DFT results

At the LDA level, the Rh-Sn compound Rh5Sn (#155) shows a density of states within about 0.2 eV of the Fermi level of 1.629 states/eV per atom. At the optB86b-vdW level, Co4Al3Ge (cobalt aluminum germanide) (#123) shows a calculated band gap of 0.00 eV. According to RS-DDH, β-Ga2O3 (under 15 GPa) has a calculated smallest direct gap of 5.480 eV. Measurements on Ga2O3 (β, C2/m) at ambient pressure find a smallest direct gap of 4.9 eV (ARPES). At the PBEsol+DMFT level, Hf3VSi2 (hafnium vanadium silicide) (#65) shows a calculated band gap of 0.00 eV. At the PBEsol level, ThSF2 (#59) (remark: without LO-TO splitting) shows a highest zone-center phonon frequency of 414 cm⁻¹. According to AFQMC, ZnGeP2 (#21) has a cohesive energy of 3.323 eV/atom. At the r2SCAN level, Li2CaMgBr4Cl2 (P1) (+1% uniaxial strain along [010]) shows a lattice constant a of 6.693 Å, a lattice constant b of 6.870 Å, a lattice constant c of 7.338 Å, a density of 3.130 g/cm³, a mean distance to the nearest neighbour of 2.559 Å and a shortest distance from Ca to its first shell of neighbours of 2.704 Å. According to r2SCAN, YZrPSe (#160) has a volume of 21.5 Å³ per atom. According to OFR2, the Sc-Ru-Zn compound ScRuZn2 (#139) has a density of states within about 0.2 eV of the Fermi level of 0.365 states/eV per atom and a mean Fermi velocity of 6.054 10⁵ m/s. According to PBEsol+DMFT, the V-Zn-Al-Ga compound V3Zn6Al2Ga (#12) (biaxially strained by -2.25% in the (001) plane) has a calculated band gap of 0.00 eV. At the PBEsol+D3(BJ) level, KCdP (potassium cadmium phosphide) (#187) shows a formation energy of -0.32 eV per atom. At the PBEsol level, B20 CoSi (#198) (remark: without LO-TO splitting) shows a highest zone-center phonon frequency of 441 cm⁻¹. As measured, it has a highest zone-centre phonon of 423.4 cm⁻¹ (B20 cubic, single crystal, 40 K, inelastic neutron scattering).